Q: What does GGA-PBEsol give for InGa3Sb4 (space group P-4m2) (Pmm2-type ordering)?
A: The average volume per atom is 30.0 Å³ per atom.

Q: What does EAM (force field) give for AlWMo (space group Imm2) (external pressure of 16 GPa)?
A: The average volume per atom is 15.7 Å³ per atom.

Q: What does revPBE give for HfTaC2 (space group R-3m)?
A: The average volume per atom is 12.0 Å³ per atom.

Q: What does r²SCAN give for ZnCd5Te6 (space group P31m) (+1% isotropic strain within the (0001) plane)?
A: The average volume per atom is 34.5 Å³ per atom.

Task: estimate the PET-OMat-S (machine-learned potential) result for PdInSn2 (space group P-3m1) (+1.2% isotropic strain within the (10-10) plane).
Answer: average volume per atom 25.1 Å³ per atom

Q: What does DFT-LDA give for MnPtAgGa (space group F-43m)?
A: The average volume per atom is 14.4 Å³ per atom.

Q: What does r²SCAN give for BaMgSeTe (space group R3m)?
A: The average volume per atom is 31.3 Å³ per atom.

Task: estimate the Stillinger-Weber (force field) result for HgZnSeTe (space group R3m).
Answer: average volume per atom 27.7 Å³ per atom

Q: What does MACE-MPA-0 (machine-learned potential) give for CoPt2Ni3 (space group Cm) (+0.8% isotropic strain within the (100) plane)?
A: The average volume per atom is 12.9 Å³ per atom.

Q: What does MEAM (force field) give for rock-salt NbC (-1.6% isotropic strain within the (001) plane)?
A: The average volume per atom is 11.6 Å³ per atom.
Experimentally, unstrained NbC (Fm-3m) has a volume of 11.16 Å³/atom (diffraction).

Q: What does Stillinger-Weber (force field) give for HgZnSSe (space group P3m1)?
A: The average volume per atom is 24.0 Å³ per atom.

Task: estimate the r²SCAN result for HfVN2 (space group P4/mmm) (remark: doubtful).
Answer: average volume per atom 10.6 Å³ per atom

Q: What does GGA-PBE give for WMoN2 (space group P3m1)?
A: The average volume per atom is 11.9 Å³ per atom.

Task: estimate the MACE-MPA-0 (machine-learned potential) result for wurtzite AlP (space group P63mc).
Answer: average volume per atom 20.8 Å³ per atom

Task: estimate the GGA-PBEsol result for Ag6ZnSn (space group Pmm2) (at 2.5 GPa).
Answer: average volume per atom 16.7 Å³ per atom

Q: What does GGA-PBEsol give for MgPbZr2S6 (space group Pmm2) (+1% biaxial strain in the (100) plane) (remark: doubtful: the cells may differ in a second way, such as a distortion that only some of them made, so their differences needn't come from the stated change)?
A: The average volume per atom is 27.4 Å³ per atom.

Q: What does PW91 give for YScAs2 (space group P4/mmm)?
A: The average volume per atom is 22.7 Å³ per atom.

Q: What does r²SCAN+D4 give for InGa3Te4 (space group P3m1)?
A: The average volume per atom is 31.9 Å³ per atom.

Q: What does r²SCAN give for Li2InSn (space group Fm-3m) (external pressure of 4 GPa)?
A: The average volume per atom is 17.9 Å³ per atom.

Q: What does MACE-MPA-0 (machine-learned potential) give for L12 CuNi3 (external pressure of 8 GPa)?
A: The average volume per atom is 10.7 Å³ per atom.

Task: estimate the PBE+D3(BJ) result for K2SrH2Br2 (space group P4/mmm).
Answer: average volume per atom 31.3 Å³ per atom

Q: What does r²SCAN give for Ta3Sn (space group Pm-3n)?
A: The average volume per atom is 18.6 Å³ per atom.
In experiments on it, the volume is 18.36 Å³/atom (diffraction).

Q: What does MACE-MPA-0 (machine-learned potential) give for C15 Au2Pb?
A: The average volume per atom is 22.5 Å³ per atom.
In the lab, it shows a volume of 20.75 Å³/atom (diffraction).

Task: estimate the MACE-MPA-0 (machine-learned potential) result for B4P2AsSb (space group Pmm2) (+2% uniaxial deformation along [001]).
Answer: average volume per atom 13.8 Å³ per atom